| Formula | Space group | Case | Method | Remark | Result | experiment |
|---|---|---|---|---|---|---|
| SiO2 | Cc | -1.2% uniaxial strain along [010] | DFT (r2SCAN) | - | lattice constant a 5.086 Å; b lattice parameter 8.505 Å; unit-cell edge length c 8.238 Å; calculated density 2.242 g cm⁻³; ⟨dNN⟩ 1.607 Å; minimum first-shell distance around Si 1.602 Å | SiO2 (Cc): a = 18.49, b = 4.991 Å (single crystal, single-crystal X-ray diffraction, on the paper's own axes); unstrained SiO2 (low tridymite (monoclinic), Cc): density = 2.26 g/cm³ |
| CoGe2O7Y | Cmme, No. 67 | - | DFT (r2SCAN) | - | net spin moment 0.0 μB/atom | - |
| CoMo3 | Immm | - | EAM (force field) | not the ground state | V/N 15 Å³ per atom | - |
| Br2Fe2O5Sr3 | I4/mmm, No. 139 | - | PBE+D3(BJ) | not the ground state | net spin moment 0.7 μB/atom | - |
| P (elemental phosphorus) | - | freestanding sheet | MS2 | - | electron affinity χ 4.0 eV | - |
| Li2P3 | C2/m, No. 12 | - | DFT-LDA | - | theoretical minimum direct band gap 0.758 eV | - |
| GeO6SnZn2 | C2/m, No. 12 | uniaxial strain ε = -1% along [001] | PET-MAD-S 1.6 (machine-learned potential) | - | total energy per atom referenced to zero strain 0.956 meV/atom; uniaxial stress σ (positive in tension) -2.665 GPa | - |
| CsCl-type AuZn | - | - | SCAN | doubtful | mean magnitude of the group velocity on the Fermi surface 15.76 10⁵ m/s | - |